We ran r2SCAN+D3(BJ)-ATM+SOC on CsAg₂F₃ (Immm) and found that its V/N is 18.7 Å³ per atom.
When BAl₃P₂Sb₂ (Cm) is calculated with BEEF-vdW, the heat of formation is -0.07 eV per atom.
When Be₄SO₃ (Amm2) (-2% (001) biaxial strain) is calculated with r2SCAN, the unit-cell parameter a is 2.837 angstrom, the b is 6.552 angstrom, the cell length c is 7.428 angstrom, the volumetric mass density is 2.793 g/cm3, the average distance from each atom to its closest neighbor is 1.674 angstrom and the min. Be–1NN distance is 1.586 angstrom.
In the lab, BeTe (F-43m) shows a highest zone-centre phonon of 461 cm⁻¹ (film, Raman scattering). When BeTe (P4₂/mnm) (uniaxial [110] strain of +2%, laterally clamped) is calculated with r2SCAN (remark: without LO-TO splitting), the highest-frequency Γ mode without LO–TO splitting is 494 cm^-1.
When CaHfIr (P4/nmm) is calculated with PET-OMat-S (machine-learned potential), the V/N is 24.7 Å³ per atom.
We ran PET-OMAD-S (machine-learned potential) on Cu₂CdPbS₂Se₂ (C2) and found that its heat of formation is -0.30 eV per atom.
When MnPbO₃ (R3̄) is calculated with vdW-DF2 (remark: doubtful: it includes the strain energy of another functional's geometry), the heat of formation is -1.82 eV per atom.
When Y2GeBr2 (R-3m) is calculated with LDA (remark: without LO-TO splitting), the highest-frequency Γ mode without LO–TO splitting is 235 cm^-1.